Computed values

- NiNbP2 (space group P63/mmc): hybrid DFT (HSE06) N(E) within ~0.2 eV of E<sub>F</sub> 0.313 states/eV per atom
- BeZnTe2 (space group P3m1): DFT (r2SCAN) theoretical energy gap 2.14 eV
- Sb<sub>2</sub>Te<sub>3</sub> (space group C2/m): r2SCAN+D3(BJ) volume per atom 32.7 Å³/atom; vs experiment: Sb2Te3 (R-3m): volume = 31.24 Å³/atom (diffraction)
- 2H-TaS<sub>2</sub>, substitutional Si impurity at the S site (Si<sub>S</sub>), 1 of 16 replaced: PET-OMAD-S (machine-learned potential) (remark: doubtful: it includes the strain energy of another functional's geometry) substitution energy E<sub>sub</sub> 3.03 eV
- ReBa<sub>2</sub>LiN<sub>4</sub> (space group P2<sub>1</sub>/m), substitutional W impurity at the Re site (W<sub>Re</sub>), 1 of 4 replaced: mTASK net spin magnetic moment per cell 1 μ_B, largest local magnetic moment (spin contribution) 0.539 μ_B
- Sc<sub>4</sub>Mg<sub>5</sub>Ca (space group P4/mmm), neutral Mg vacancy (V<sub>Mg</sub>) (site 3 of 3), 40-atom supercell, referenced to the pure elements: DFT (PBEsol) defect formation enthalpy ΔH<sub>f</sub> 1.81 eV
- Cd<sub>2</sub>Mg<sub>2</sub>S<sub>3</sub>Te (space group Cmmm), neutral Cd on the Mg site (Cd<sub>Mg</sub>), 32-atom host supercell: mBEEF N(E) within ~0.4 eV of E<sub>F</sub> 0.075 states/eV per atom
- CdSnO2 (space group P21/m), (001) surface, 15.3 Å film: DFT (PBEsol) VBM depth below vacuum 5.39 eV
- SrCsSbBr<sub>6</sub>(11-20) surface (space group P312), 11.4 Å thick film: DFT (PBEsol) (remark: doubtful: the cells may differ in a second way, such as a distortion that only some of them made, so their differences needn't come from the stated change) CBM depth below vacuum 4.02 eV
- Ti<sub>3</sub>Hf<sub>2</sub>CN<sub>4</sub> (space group I4mm), substitutional O impurity at the N site (O<sub>N</sub>) (site 2 of 4), 1 of 20 replaced: DFT (r2SCAN) a-axis length 3.103 Å, unit cell dimension c 22.05 Å, average of the 6 shortest interatomic distances from the doping site 2.317 Å, relative change in volume per atom 0.129 %
- La<sub>2</sub>SiBr<sub>2</sub> (space group P-3m1): r2SCAN+D3(BJ) a-axis length 4.407 Å, unit cell dimension c 9.908 Å
- PuCaO<sub>4</sub>(11-20) surface (space group R-3m), 5.8 Å thick film: PBEsol+U largest local magnetic moment (spin contribution) 2.844 μ_B
- beta-WB (space group Cmcm), P substituting for B, 7.14% P: DFT (r2SCAN) a-axis length 3.176 Å, unit cell dimension b 8.461 Å, unit cell dimension c 3.150 Å, average of the 2 shortest interatomic distances from the doping site 2.095 Å, relative change in volume per atom 2.293 %
- Al<sub>2</sub>Nb<sub>2</sub>Ti<sub>3</sub> (space group R-3m), neutral Nb vacancy (V<sub>Nb</sub>), 28-atom host supercell: hybrid DFT (HSE06) N(E) within ~0.4 eV of E<sub>F</sub> 0.669 states/eV per atom
- Ga2Al3P3Sb2 (space group Imm2), (100) surface, 8.1 Å film: hybrid DFT (HSE06) CBM depth below vacuum 3.94 eV
- Ba4CuAu2 (space group C2/m): DFT (PBEsol) ΔE<sub>f</sub> -0.36 eV/atom